First-principles data

PET-OMat-S (machine-learned potential) predicts that Heusler TiFe2Sn (Fm-3m) has a volume per atom of 14 Å³ per atom. When it is measured, the volume is 14.01 Å³/atom (diffraction).